[r²SCAN+rVV10] MgGa2Te4(211) surface (I-4, No. 82): surface energy = 0.5 J/m^2
[HSE06+D3] Li2Ca5(CO3)6·2H2O (Pc, No. 7): calculated Eg = 6.7 eV
[DFT (r2SCAN)] KBF4 (potassium tetrafluoroborate) (Ia-3d, No. 230): V/N = 15 Å³ per atom; vs measured: KBF4 (Pnma): volume 13.97 Å³/atom (diffraction)
[the study of a defect (r²SCAN+rVV10, against HSE06's band edges)] Cu2MgHfTe4 (P-42m, No. 111), point defect H(i): defect formation enthalpy at mid-gap EF under the growth conditions most favourable to the defect = 1.55 eV
[hybrid DFT (HSE06)] La2WO6 (P212121, No. 19): calculated minimum direct band gap = 4.82 eV
[DFT (r2SCAN)] Sc2Ti2Cu2C3 (P-3m1, No. 164): mass density = 5.02 g/cc, E_hull (compound itself excluded from the hull) = 140 meV/atom, cohesive energy of the solid = 5.87 eV per atom, electronic density of states at the Fermi level N(EF) = 0.27 per eV per atom
[DFT (r2SCAN)] Ti3NbC4(201) surface (Cmmm, No. 65): E_vac − EF = 4.0 eV
[r²SCAN+rVV10] Ba2LaN2 (R-3m, No. 166): heat of formation = -1.0 eV per atom
[DFT (r2SCAN)] Li2Co12Ni7 (P-6, No. 174): V/N = 11 Å³ per atom
[r²SCAN+rVV10] 2H-tantalum disulfide: incompressibility = 55 GPa
[DFT (r2SCAN)] Y3Mn2Co4 (I41/amd, No. 141): incompressibility = 96 GPa
[DFT (r2SCAN)] TiVCN (P4/nmm, No. 129): incompressibility = 284 GPa
[G0W0@r²SCAN] MgSc2O4 (Fd-3m, No. 227): calculated lowest direct energy gap at the G0W0 level including spin–orbit interaction = 6.81 eV, calculated ΔEg (direct minus fundamental, SOC-corrected G0W0) = 0.00 eV
[optB86b-vdW] delafossite YCuO2 (R-3m): mass density = 4.99 g/cc, E_hull (compound itself excluded from the hull) = 11 meV/atom
[r²SCAN+U] Ca7BeMn8Te8O48 (P1, No. 1): E-modulus = 153 GPa
[hybrid DFT (HSE06)] Ca7SnGe12O32 (Cm, No. 8): calculated band-gap energy (incl. SOC) = 3.16 eV, mass density = 4.83 g/cc, E_hull (compound itself excluded from the hull) = 40 meV/atom